DFT results

| crystal | symmetry | case | measured | theory | remark | highest Γ-point phonon frequency [cm-1] |
|---|---|---|---|---|---|---|
| Pb2ZrTiO6 | P4/mmm | - | - | SevenNet-l3i5 (machine-learned potential) | without LO-TO splitting | 764 |
| hexagonal CsMgCl3 | P63/mmc | -1.5% biaxial strain in the (0001) plane | - | PET-OMAD-S (machine-learned potential) | without LO-TO splitting | 382 |
| MoW2Si6 | C222 | - | - | CHGNet 0.3.0 (machine-learned potential) | without LO-TO splitting | 319 |
| WO3 | Pm-3m | - | - | PBEsol | without LO-TO splitting | 563 |
| K4Br3Cl | Im-3m | - | - | PBEsol | without LO-TO splitting | 125 |
| rhombohedral antimony | - | ε_biax = -2% in the (0001) plane | unstrained Sb (R-3m): highest zone-centre phonon = 155.8 cm⁻¹ (single crystal, 7 K, femtosecond pump-probe reflectivity) | LDA | without LO-TO splitting | 146 |
| ZnMnOS | P3m1 | - | - | SevenNet-l3i5 (machine-learned potential) | without LO-TO splitting | 400 |
| cubic strontium titanate | - | ε_biax = +1.5% in the (001) plane | unstrained SrTiO3 (cubic perovskite, Pm-3m): highest zone-centre phonon = 546 cm⁻¹ (earlier experimental reports) | rigid-ion Morse (force field) | without LO-TO splitting | 696 |
| NiZr2 | I4/mcm | pressure: 4 GPa | - | EAM (force field) | without LO-TO splitting | 278 |
| HfWO5 | Cm | - | - | PBEsol | without LO-TO splitting | 907 |
| MoO3-II | P21/m | +1.6% uniaxial strain along [010], other dimensions held | unstrained MoO3 (Pnma): highest zone-centre phonon = 1000 cm⁻¹ (298 K, b_u Mo-O1 stretch, infrared spectroscopy) | rVV10 | without LO-TO splitting | 992 |
| PdNiSi | F-43m | - | - | PBEsol | without LO-TO splitting | 369 |
| tin dioxide | P3221 | in the TiO2 lattice | unstrained SnO2 (rutile, P42/mnm): highest zone-centre phonon = 779.5 cm⁻¹ (powder, 80 K, Raman spectroscopy) | MACE-MPA-0 (machine-learned potential) | without LO-TO splitting | 670 |
| SnMgO2 | P4mm | - | - | rev-vdW-DF2 | without LO-TO splitting | 599 |
| Ru5Pt | Pmmm | - | - | PET-OMat-S (machine-learned potential) | without LO-TO splitting | 219 |
| ScGe2InTe5 | P3m1 | - | - | rVV10 | without LO-TO splitting | 217 |
| PbSnSr2O6 | P4/mmm | - | - | MACE-MPA-0 (machine-learned potential) | without LO-TO splitting | 678 |
| Al10CoTi5 | P4mm | - | - | PET-OMat-S (machine-learned potential) | without LO-TO splitting | 372 |
| Co2Ni3Al5 | Cmmm | - | - | EAM (force field) | without LO-TO splitting | 337 |
| pyrite-type RuS2 | Pa-3 | at 3 GPa | - | PBEsol | without LO-TO splitting | 449 |
| AgMgAsS3 | Cc | - | - | MACE-MPA-0 (machine-learned potential) | without LO-TO splitting | 360 |
| SrK4Se2F2 | P4/mmm | - | - | PET-MAD-S 1.6+D3(BJ) (machine-learned potential) | without LO-TO splitting | 292 |
| rock-salt silver chloride | Fm-3m | - | highest zone-centre phonon = 105 cm⁻¹ (290 K, far-infrared reflection) | PBE | without LO-TO splitting | 92 |
| chalcopyrite copper gallium diselenide | - | pressure: 4 GPa | CuGaSe2 (I-42d) at ambient pressure: highest zone-centre phonon = 257 cm⁻¹ (polarised infrared reflectivity) | PBEsol | without LO-TO splitting | 264 |
| titanium aluminide | Pm-3m | in the ScAl lattice | - | PBEsol | without LO-TO splitting | 236 |
| K5PS4Cl2 | Amm2 | - | - | PET-MAD-S 1.6 (machine-learned potential) | without LO-TO splitting | 532 |
| Ga2AlIn3P6 | P31m | - | - | r²SCAN | without LO-TO splitting | 414 |
| NiAgCu4Al2 | R3m | - | - | PET-OMat-S (machine-learned potential) | without LO-TO splitting | 295 |
| wurtzite zinc selenide | - | ε_biax = +1% in the (0001) plane | unstrained ZnSe (zinc blende, F-43m): highest zone-centre phonon = 205 cm⁻¹ (powder, 300 K, Raman scattering) | PET-MAD-S 1.6 (machine-learned potential) | without LO-TO splitting | 207 |
| Mg3SSeTe | P3m1 | - | - | PET-OMat-S+D3(BJ) (machine-learned potential) | without LO-TO splitting | 377 |
| InGa3Te4 | P3m1 | - | - | PBE+D3(BJ) | without LO-TO splitting | 282 |
| GaAl2 | P-3m1 | -2.4% biaxial strain in the (0001) plane | - | LDA | doubtful: the k-mesh, or the interpolation on it, may be too coarse; without LO-TO splitting | 248 |